DFT results

crystal; symmetry; case; theory; remark; result; experimental value
Ga₄PNSb₂; Amm2; -; DFT-HSE06; -; lowest zone-center optical phonon frequency (negative if imaginary) 31.63 1/cm; -
ordered Si₀.₃₇₅Ge₀.₆₂₅; Amm2; -; DFT-PBEsol; -; theoretical VBM–CBM gap 0.16 eV; -
NaTl₃Br₄; Cmmm; +3% uniaxial strain along [010]; DFT-r2SCAN; -; average volume per atom 35.5 Å^3/atom; -
ordered Mg₀.₂₅Cd₀.₇₅B₂; P6/mmm; -; r2SCAN+D4; -; density of states within about 0.4 eV of the Fermi energy 0.203 states/eV per atom; -
Zn₄RhNi; I4/mmm; -; optB86b-vdW; -; formation energy per atom -0.22 eV/atom; -
In₂GaN₃; P-3m1; +1% biaxial strain in the (0001) plane; PET-OMat-S+D3(BJ) (machine-learned potential); -; average volume per atom 11.9 Å^3/atom; -
NaY₂AgSe₄; P2/m; at 3 GPa; DFT-r2SCAN; -; average volume per atom 23.5 Å^3/atom; -
AlGa₃SnAs₂Se; Cm; -; DFT-PBEsol; -; average volume per atom 24.6 Å^3/atom; -
Ti3W; Amm2; -; SCAN; doubtful: it includes the strain energy of another functional's geometry; formation energy per atom 0.05 eV/atom; -
CaRhGa; P4/nmm; -; LDA+U; -; density of states within about 0.2 eV of the Fermi energy 0.330 states/eV per atom; -
CuS2; Pnnm; -; DFT-PBEsol; -; "density of states within about 0.2 eV of the Fermi energy 0.417 states/eV per atom; directionally averaged bare plasma frequency 5.045 eV; direction-averaged resistivity scaling figure of merit (ρ0λ) 11.98 10⁻¹⁶ Ω m²"; -
Zr₂TaIr; P4₂/mmc; on the lattice of Ti2TaIr; HSEsol; -; density of states within about 0.2 eV of the Fermi energy 0.615 states/eV per atom; -
TiV₂Ga₃; Cmmm; -1.2% uniaxial strain along [010]; DFT-HSE06; -; theoretical VBM–CBM gap 0.00 eV; -
K₄AuBr₂Cl; P2/m; -; DFT-PBEsol; -; average volume per atom 34.3 Å^3/atom; -
CaCdO2; P3121; -; WC; -; average volume per atom 16.1 Å^3/atom; -
Mg₃N₂ (trimagnesium dinitride); P6₃/mmc; -; DFT-PBEsol; -; "lowest zone-center optical phonon frequency (negative if imaginary) 138.0 1/cm; average lattice thermal conductivity at 300 K 10.34 W m⁻¹ K⁻¹; in-plane (⊥ c) lattice thermal conductivity at 300 K 8.973 W m⁻¹ K⁻¹; κph ∥ c at 300 K 13.07 W m⁻¹ K⁻¹; κl,avg (300 K, no isotope scattering) 10.53 W m⁻¹ K⁻¹"; -
CuHg₂GaTe₃S; P1; -; GAM; -; average volume per atom 31.8 Å^3/atom; -
ScZnAg₂; P4mm; -; SevenNet-0 (machine-learned potential); -; K0 86 GPa; -
MoPt; Pmma; -0.5% uniaxial strain along [001]; DFT-HSE06; -; "density of states within about 0.2 eV of the Fermi energy 0.407 states/eV per atom; average band velocity magnitude at EF 5.676 10⁵ m/s; energy relative to the unstrained structure 0.547 meV atom⁻¹; longitudinal stress in uniaxial tension (+) or compression (−) -2.332 GPa"; -
LiTeF₆; Fm-3m; -; SevenNet-0 (machine-learned potential); -; average volume per atom 16.6 Å^3/atom; -
BaAl₂PtAu; I4mm; -; MACE-MPA-0 (machine-learned potential); -; "Voigt–Reuss–Hill shear modulus 22.86 GPa; VRH-averaged elastic modulus E 59.13 GPa; elastic stiffness constant C11 85.82 GPa; elastic stiffness constant C12 33.24 GPa; elastic stiffness constant C13 37.36 GPa; elastic stiffness constant C33 53.00 GPa"; -
hexagonal Pd₂Ge; P-62m; -; DFT-r2SCAN; -; "length of lattice vector a 6.682 Å; unit cell dimension c 3.500 Å; ρ 10.51 g/cm3; average nearest-neighbor distance ⟨dNN⟩ 2.530 Å; shortest bond length from Ge to its first coordination sphere 2.479 Å; longest Ge–neighbour distance in the first coordination sphere 2.701 Å"; a = 6.712, c = 3.408 Å (Fe2P type), density 10.69 g/cm³ (Fe2P type, X-ray density)
ZnAlAsS; R3m; +1% biaxial strain in the (10-10) plane; DFT-r2SCAN; -; "lowest zone-center optical phonon frequency (negative if imaginary) 75.22 1/cm; mean high-frequency relative permittivity 6.777; directionally averaged long-wavelength refractive index 2.603"; -
ordered In₀.₂₅Al₀.₅Ga₀.₂₅P₀.₅Sb₀.₅; Pm; -; DFT-r2SCAN; -; "ρ 4.363 g/cm3; average nearest-neighbor distance ⟨dNN⟩ 2.474 Å; length of lattice vector a 6.853 Å; lattice parameter b 4.181 Å; unit cell dimension c 7.225 Å; lattice angle β of the conventional cell 90.16 degrees"; -
antiperovskite Mn4N; Pm-3m; +1.5% uniaxial strain along [001], other dimensions held; DFT-HSE06; -; theoretical VBM–CBM gap 0.00 eV; -
K₂GaYO₄; P2/m; on the lattice of K2GaInO4; DFT (LDA); -; theoretical direct gap Eg,dir 3.009 eV; -
SrCaNCl; R3m; -; r2SCAN+D4; -; electron effective mass 0.56 m_0; -
Ga₂GeTe₄; C2/m; -; DFT-r2SCAN; doubtful: this method may have relaxed the cell to another structure than the given one; lowest zone-center optical phonon frequency (negative if imaginary) 28.13 1/cm; -
K2NiF4-type Ca2SiO4; I4/mmm; -; DFT-r2SCAN; -; "length of lattice vector a 3.570 Å; unit cell dimension c 11.68 Å; ρ 3.842 g/cm3; average nearest-neighbor distance ⟨dNN⟩ 1.945 Å"; "a = 3.564, c = 11.66 Å (K2NiF4 type, synthesized at 22-26 GPa, powder X-ray diffraction); Ca2SiO4 (orthorhombic): density 2.97 g/cm³ (second of two orthorhombic forms listed)"
CdSnO3; Cmcm; -; WC; -; theoretical direct gap Eg,dir 0.844 eV; CdSnO3 (Pnma): band gap 3.0 eV (powder)
WP; P-6m2; -; PET-OMAD-S (machine-learned potential); -; "elastic stiffness constant C44 188.4 GPa; highest zone-center phonon frequency of the computed cell 405.3 1/cm; Poisson's ratio (Voigt–Reuss–Hill average) 0.282; speed of sound (longitudinal, polycrystalline) 5.723 km s⁻¹; polycrystalline transverse sound velocity 3.153 km s⁻¹; Debye temperature ΘD from the average sound velocity 431.6 K"; WP (Pnma): Debye temperature 472 K (single crystal, calorimetric, low-temperature specific heat)
HfZrZnAg; P4mm; on the lattice of HfZrAuAg; DFT-r2SCAN; -; "density of states within about 0.2 eV of the Fermi energy 0.337 states/eV per atom; average band velocity magnitude at EF 5.294 10⁵ m/s; directionally averaged bare plasma frequency 3.734 eV; in-plane Drude plasma frequency 4.337 eV; unscreened plasma frequency along c 2.050 eV; direction-averaged resistivity scaling figure of merit (ρ0λ) 20.73 10⁻¹⁶ Ω m²"; -